At the revTPSS level, Co3Ni (Pm-3m) (at 1.5 GPa) shows a magnetic moment per atom of 1.41 μB/atom. At the LDA level, Mn2Ru4Al3In3 (I4/mmm) shows a magnetic moment per atom of 0.53 μB/atom. According to PBEsol+SOC, TiZn (P4/mmm) has a magnetic moment per atom of 0.12 μB/atom. According to PBEsol, Gd2MnNi2 (Immm) has a magnetic moment per atom of 2.31 μB/atom. At the PBEsol level, HfFe4Au (F-43m) shows a magnetic moment per atom of 1.24 μB/atom. At the LDA level, 1T-VSe2 (+1.6% biaxial strain in the (0001) plane, other dimensions held) shows a magnetic moment per atom of 0.17 μB/atom. According to optB86b-vdW, Hf2TiMnAl3 (P6mm) has a magnetic moment per atom of 0.16 μB/atom. According to BLYP, ScFeO3 (Amm2) (remark: not the ground state) has a magnetic moment per atom of 0.91 μB/atom. According to PBEsol, Fe8Co2GaSn (I4/mmm) has a magnetic moment per atom of 1.63 μB/atom. According to MVS, MnHfF6 (R-3) (on the lattice of MnTiF6) has a magnetic moment per atom of 0.62 μB/atom. According to HISS, Ba2EuCaMg2 (I4/mmm) (remark: not the ground state) has a magnetic moment per atom of 1.25 μB/atom. At the PBEsol level, In2MnZnF6 (Fm-3m) (+2% biaxial strain in the (110) plane) shows a magnetic moment per atom of 0.50 μB/atom. According to LDA, MnFeAl2 (P4/mmm) (+1% biaxial strain in the (100) plane) has a magnetic moment per atom of 0.58 μB/atom. In experiments on unstrained MnFeAl2 (alloy, Pm-3m), the saturation moment per atom is 0.44 μB (2 K, SQUID). According to r2SCAN+rVV10, NiGaAl (F-43m) (on the lattice of CuGaAl) has a magnetic moment per atom of 0.00 μB/atom. At the SCAN+rVV10 level, Pt2NiGa (P4/mmm) shows a magnetic moment per atom of 0.23 μB/atom. At the HSE06 level, NbAlCo4 (F-43m) shows a magnetic moment per atom of 1.01 μB/atom.